DFT results

We ran PET-OMat-S (machine-learned potential) on lithium gallium selenide (LiGaSe2) (I-42d) (remark: without LO-TO splitting) and found that its highest Γ-point phonon frequency is 333 1/cm.

We ran PBEsol on Al6Sb5As (Pm) and found that its unit-cell parameter a is 7.452 angstrom, its lattice constant b is 4.309 angstrom, its c lattice constant is 10.54 angstrom, its density is 4.151 g/cc, its average nearest-neighbor distance ⟨dNN⟩ is 2.600 angstrom and its ∠(a, c) of the conventional cell is 90.06 °.

As measured, CeO2 (Fm-3m) has a highest zone-centre phonon of 462 cm⁻¹ (cubic fluorite, powder, Raman spectroscopy). We ran PBEsol on ceria (CeO2) (remark: without LO-TO splitting) and found that its highest Γ-point phonon frequency is 433 1/cm.

When pyrochlore cadmium pyroantimonate (-1% equibiaxial strain in (001)) is calculated with PET-OMat-S+D3(BJ) (machine-learned potential), the cell volume per atom is 12.6 Å^3/atom.

We ran PBE on indium nitride (InN) (-0.75% equibiaxial strain in (0001)) and found that its E(ε) − E(0) is 1.299 meV atom⁻¹ and its mean in-plane normal stress in the tension-positive convention is -1.793 GPa.

When Cd7HgSe8 (Cm) is calculated with SevenNet-0 (machine-learned potential), the cell volume per atom is 30.1 Å^3/atom.

We ran MACE-MPA-0 (machine-learned potential) on Nb5Ti2 (C2/m) (-2% equibiaxial strain in (001)) and found that its E(ε) − E(0) is 4.102 meV atom⁻¹ and its mean in-plane normal stress in the tension-positive convention is -1.901 GPa.

We ran PBE on Zr3WMo2N6 (P3m1) and found that its E_f is -0.78 eV atom⁻¹.

When zinc-blende germanium carbide (+3% equibiaxial strain in (001)) is calculated with GLLB-SC, the harmonic average of the effective mass of holes over crystal directions is 0.334 m0.

We ran B3LYP on AlGaIn2P4 (R3m) and found that its theoretical direct band gap is 2.029 eV.

When copper(II) sulfide (CuS) (P42/mmc) is calculated with MACE-MPA-0 (machine-learned potential), the modulus of rigidity (Hill average) is 8.47 GPa, the Hill-averaged Young's modulus is 24.44 GPa, the stiffness matrix element C11 is 97.61 GPa, the stiffness matrix element C12 is 29.72 GPa, the stiffness matrix element C13 is 73.01 GPa and the stiffness matrix element C33 is 174.1 GPa.

In the lab, C (Fd-3m) shows a volume of 5.67 Å³/atom (diffraction). We ran SevenNet-0 (machine-learned potential) on carbon (C) (R-3) (remark: doubtful) and found that its cell volume per atom is 5.6 Å^3/atom.

When CaCdS3Zn (P3m1) (+1% equibiaxial strain in (0001)) is calculated with HSE06, the theoretical direct band gap is 2.405 eV.

We ran PBEsol on In3AlAs4 (R3m) and found that its cell volume per atom is 27.3 Å^3/atom.

When CuPt-ordered AlAs2Ga (R3m) (+2% equibiaxial strain in (0001)) is calculated with PW91, the theoretical band gap is 0.29 eV.

When Al6AsP5 (R3) is calculated with PBE, the E_f is -0.60 eV atom⁻¹.

We ran PBEsol on BaO6SrZr2 (Amm2) (+1.5% equibiaxial strain in (001)) and found that its E(ε) − E(0) is 5.730 meV atom⁻¹ and its mean in-plane normal stress in the tension-positive convention is 4.366 GPa.

When Zr2TiSnS8 (C2/m) is calculated with PBE, the cell volume per atom is 23.4 Å^3/atom.

When InGa2P3 (R3) is calculated with HSE06@PBE, the theoretical band gap is 1.53 eV.

We ran HSE06@PBE on a two-dimensional crystal of BiGeSbTe4 and found that its theoretical band gap is 1.24 eV.

Experiment gives SiC (P63mc) a band gap of 3.2 eV (2H). When 2H-SiC (P63mc) (started as wurtzite) is calculated with LDA, the theoretical band gap is 2.26 eV.

We ran PBE on Si4Ti3Zr (Pm) (-1.2% equibiaxial strain in (100)) and found that its unit-cell parameter a is 5.131 angstrom, its lattice constant b is 3.643 angstrom, its c lattice constant is 6.594 angstrom, its density is 4.677 g/cc, its average nearest-neighbor distance ⟨dNN⟩ is 2.501 angstrom and its shortest bond length from Si to its first coordination sphere is 2.401 angstrom.

When BaClSbSn (Amm2) (in the PbSnSbCl lattice) is calculated with PBEsol, the average nearest-neighbor distance ⟨dNN⟩ is 2.919 angstrom and the ⟨dNN⟩ (Ba site, 11-fold coordination) is 3.478 angstrom.

We ran TPSS on copper antimony disulfide (CuSbS2) (R3m) (P = 2 GPa) and found that its DOS within ~0.2 eV of EF is 0.565 states/eV per atom and its mean magnitude of the group velocity on the Fermi surface is 4.789 10⁵ m/s.